- Ag2BaAs2 (I4/mmm): r2SCAN B 63 GPa
- Ta3SiN4 (Pm-3m): r2SCAN B 291 GPa
- K3HSe2O8 (C2/c): r2SCAN B 26 GPa
- SiO2 (Fd-3m): r2SCAN B 158 GPa; vs experiment: SiO2 (amorphous, fused quartz): bulk modulus = 36.4 GPa (ultrasonic)
- Pu2C3-type Y2C3: r2SCAN B 124 GPa
- cubic WO3: r2SCAN B 256 GPa; vs experiment: WO3 (P21/c): bulk modulus = 27 GPa
- ZrSrO3 (Cmcm): r2SCAN B 160 GPa; vs experiment: ZrSrO3 (Pnma): bulk modulus = 157 GPa (powder, quoted from McKnight et al. and Knight and Bull)
- Sn4Cu3O12 (Im-3): r2SCAN (remark: In frozen waves, with the same functional and other k-points, the mode nearest to the one at 72i cm⁻¹ lies at 93, so that frequency is doubtful) B 204 GPa
- Cu2As2O7 (C2/m): r2SCAN B 63 GPa
- beta-SnSe (Cmcm): r2SCAN+rVV10 B 34 GPa; vs experiment: SnSe (alpha-SnSe, GeS type, orthorhombic Pnma): bulk modulus = 31.1 GPa (synchrotron powder XRD in DAC)
- tetragonal BiLaOS2: r2SCAN+rVV10 B 64 GPa
- V2Ca3O8 (C2/m): r2SCAN B 68 GPa; vs experiment: V2Ca3O8 (trigonal whitlockite-related, R3c): bulk modulus = 69 GPa (296 K, high-pressure synchrotron powder XRD)
- MnCoCa3O6 (C2/c): r2SCAN+U B 135 GPa
- K2TaCl6 (Fm-3m): r2SCAN+rVV10 B 20 GPa
- NiDySb2 (P4/nmm): r2SCAN B 80 GPa